Cu1 Nb1 O3 [R-3c] / MACE-MPA-0 (machine-learned potential) / elastic stiffness constant C44 66.50 GPa / maximum zone-centre phonon frequency ω_max of the modelled cell 733.8 1/cm / Hill-averaged Poisson ratio 0.362 / longitudinal sound velocity v_l (polycrystalline) 6.798 km/s / transverse sound velocity v_t of the polycrystalline aggregate 3.160 km/s / elastic-constant Debye temperature T_D 468.3 K
Ba1 O6 Pb1 Zr2 [P4/mmm] / SevenNet-l3i5 (machine-learned potential) / formation energy from the elements -2.80 eV/atom
Al3 Sn1 [Cmmm] / WC (remark: doubtful) / mean magnitude of the group velocity on the Fermi surface 11.23 10⁵ m/s
Ir1 Nb1 O8 V2 [C2/m] / PET-OMat-S (machine-learned potential) / volume 11.0 Å³ per atom
ordered W0.8Mo0.2N [P-6m2] / MACE-MPA-0 (machine-learned potential) / B_0 476 GPa
Cd2MgSe3 [P3m1] / PBEsol / theoretical density 4.886 g/cm³ / average distance from each atom to its closest neighbor 2.603 Å / unit-cell parameter a 4.276 Å / c lattice constant 10.43 Å / average Mg-site bond length (4 nearest neighbors) 2.582 Å
simple cubic elemental bismuth / PBEsol / volume 33.4 Å³ per atom; vs experimental value: Bi (R-3m): volume = 34.99 Å³/atom (4 K, diffraction)
Mn1 W1 [Cmmm] / r²SCAN / N(E) within ~0.2 eV of E_F 0.764 states/eV per atom / mean magnitude of the group velocity on the Fermi surface 4.869 10⁵ m/s / degree of spin polarisation around E_F 13.41 % / largest atomic spin magnetic moment 2.134 Bohr magnetons
Li4 N2 Sr1 [I4_1/amd], -1.5% biaxial strain in the (001) plane, other dimensions held / PBEsol / average distance from each atom to its closest neighbor 2.037 Å / minimum distance from Li to its nearest neighbors 1.869 Å / longest Li bond length in the first coordination shell 2.195 Å
GaAlP2 [P3m1], +1.5% uniaxial strain along [11-20], other dimensions held / GFN1-xTB (tight binding) / energy relative to the unstrained structure 1.828 meV atom⁻¹ / σ (uniaxial, tension positive) 1.768 GPa
ordered Sn0.25Ge0.75S [Cm] / TPSS / conduction-band effective mass 0.19 m0
Hg1 Pd2 Sc1 [Fm-3m] / r²SCAN (remark: doubtful: the cell is unstable against strain in DFT) / elastic stiffness constant C11 123.6 GPa / elastic stiffness constant C12 136.8 GPa / elastic stiffness constant C44 57.64 GPa
Ge2Si3O10 [C2], +1% biaxial strain in the (001) plane / PBE / unit-cell parameter a 10.67 Å / b-axis lattice constant 10.37 Å / c lattice constant 7.968 Å / theoretical density 1.922 g/cm³ / average distance from each atom to its closest neighbor 1.658 Å / minimum distance from Si to its nearest neighbors 1.623 Å
filled skutterudite LaFe4Sb12 / r²SCAN / net magnetic moment μ 0.06 μB/atom
TiCoAl [P3m1] / PET-OMat-S (machine-learned potential) / elastic stiffness constant C11 164.0 GPa / elastic stiffness constant C12 49.09 GPa / elastic stiffness constant C13 86.30 GPa / elastic stiffness constant C33 224.2 GPa / elastic stiffness constant C44 33.23 GPa
B2 Fe5 Si1 [I4/mcm], -1.6% biaxial strain in the (001) plane / PBE / net magnetic moment μ 1.05 μB/atom; vs experimental value: unstrained B2 Fe5 Si1 (tetragonal Cr5B3-type, I4/mcm): saturation moment per atom = 1.169 μB (powder, 10 K, M(H) magnetisation)
Fe2 Mn1 [P-3m1], +1.5% biaxial strain in the (10-10) plane, other dimensions held / SevenNet-0 (machine-learned potential) / energy relative to the unstrained structure 3.467 meV atom⁻¹ / mean biaxial stress (tension positive) 3.277 GPa
P4 Si2 Sr3 [C2/c] / r²SCAN / calculated electronic band gap 1.21 eV
tetragonal tungstia [P4/ncc] / PBEsol / formation energy from the elements -2.21 eV/atom; vs experimental value: WO3 (monoclinic, P21/c): formation enthalpy = -842.7 kJ/mol (298 K)
rock-salt hafnium monoboride / PET-OMat-S (machine-learned potential) / G_H 89.56 GPa / modulus of elasticity (Hill average) 221.8 GPa / elastic stiffness constant C11 353.6 GPa / elastic stiffness constant C12 34.92 GPa / elastic stiffness constant C44 59.67 GPa / Hill-averaged Poisson ratio 0.238
ordered In0.75Ga0.25Sb [P-43m] / revPBE+D3 (remark: doubtful) / G_H 14.74 GPa / modulus of elasticity (Hill average) 39.85 GPa / elastic stiffness constant C11 60.06 GPa / elastic stiffness constant C12 37.28 GPa / elastic stiffness constant C44 17.52 GPa / Hill-averaged Poisson ratio 0.352
Fe2 Mn2 N1 [Pmma], +1.5% uniaxial strain along [010] / MACE-MPA-0 (machine-learned potential) / energy relative to the unstrained structure 1.631 meV atom⁻¹ / σ (uniaxial, tension positive) 3.318 GPa
Pt1 W2 [Fm-3m] / r2SCAN+rVV10 / formation energy from the elements 0.95 eV/atom
O3-type sodium cobalt oxide, -4.5% uniaxial strain along [0001] / GW (G0W0@PBE) / calculated electronic band gap 1.85 eV